DFT results

Task: estimate the DFT (PBEsol) result for Ba$_{2}$SrSi$_{6}$ in P$\bar{3}$m1.
Answer: mean atomic volume 24.0 Å³ per atom

Q: What does DFT (r2SCAN) give for Ag$_{2}$I$_{3}$ in R$\bar{3}$c (P = 4.5 GPa)?
A: The mean atomic volume is 28.9 Å³ per atom.

Q: What does PET-MAD-S 1.6 (machine-learned potential) give for Zn$_{5}$Sn in R32?
A: The mean atomic volume is 17.7 Å³ per atom.

Task: estimate the DFT (PBE) result for LaOs$_{3}$Pb$_{2}$ in P6/mmm.
Answer: mean atomic volume 21.5 Å³ per atom

Task: estimate the DFT (PBE) result for Mn in Fm-3m (started as Fmmm).
Answer: mean atomic volume 10.7 Å³ per atom
When Mn (I-43m) is measured, the volume is 12.21 Å³/atom (298 K, diffraction).

Task: estimate the PET-OMat-S (machine-learned potential) result for Sr$_{2}$GaBiO$_{6}$ in Fm$\bar{3}$m.
Answer: mean atomic volume 13.7 Å³ per atom

Task: estimate the PBE+D3(BJ) result for ZrPtS$_{4}$ in P2/m ((100) plane strained biaxially by -1%).
Answer: mean atomic volume 19.4 Å³ per atom

Q: What does DFT (PBE) give for GeSb2Te4 in I-4m2?
A: The mean atomic volume is 32.2 Å³ per atom.

Q: What does DFT-LDA give for shandite-type Rh$_{3}$Pb$_{2}$S$_{2}$ ((0001) plane strained biaxially by -1%)?
A: The mean atomic volume is 18.1 Å³ per atom.

Task: estimate the DFT-LDA result for ordered MoS$_{0.5}$SeTe$_{0.5}$ in P3m1.
Answer: mean atomic volume 20.1 Å³ per atom

Task: estimate the PET-OMAD-S (machine-learned potential) result for ordered InAs$_{0.2}$Sb$_{0.8}$ in R3m.
Answer: mean atomic volume 33.3 Å³ per atom

Task: estimate the DFT (PBE) result for GaAl$_{2}$ in I4/mmm.
Answer: mean atomic volume 17.0 Å³ per atom

Q: What does GFN1-xTB (tight binding) give for Si$_{2}$GeN$_{4}$ in P2$_{1}$/m (uniaxial [100] strain of +2%)?
A: The mean atomic volume is 11.9 Å³ per atom.

Q: What does DFT (PBEsol) give for CdSnSTe in P3m1?
A: The mean atomic volume is 32.2 Å³ per atom.

Q: What does DFT (PBEsol) give for MgAl in Imma?
A: The mean atomic volume is 19.0 Å³ per atom.

Q: What does RPBE+D3 give for LiBiSe$_{3}$ in R$\bar{3}$c?
A: The mean atomic volume is 25.1 Å³ per atom.